First-principles data

r²SCAN predicts that AgAl4CoRu3 [No. 42] (+1.2% biaxial strain in the (001) plane) has a near-E_F spin polarization of -6.25 %, a largest single-site spin moment (m_max) of 2.112 μB, an energy relative to the unstrained structure of 2.439 meV/atom and a mean in-plane stress (negative in compression) of 2.384 GPa.
r2SCAN+D3(BJ) predicts that C2N2Se [No. 64] (at 8 GPa) has a mean atomic volume of 15 Å³ per atom. Measurements on C2N2Se (Pbca) at ambient pressure find a volume of 18.94 Å³/atom (200 K, diffraction).
GGA-PBEsol predicts that Cd2N2Sr [No. 164] has a C44 of 61.05 GPa, a ν (Hill average) of 0.268, a longitudinal sound velocity v_l (polycrystalline) of 4.960 km/s, a polycrystalline transverse sound velocity of 2.794 km/s and a Debye temperature derived from elastic moduli of 365.1 K.
vdW-DF-C09 gives AsCu4N7 [No. 146] (remark: doubtful: it includes the strain energy of another functional's geometry) an enthalpy of formation of 0.3 eV/atom.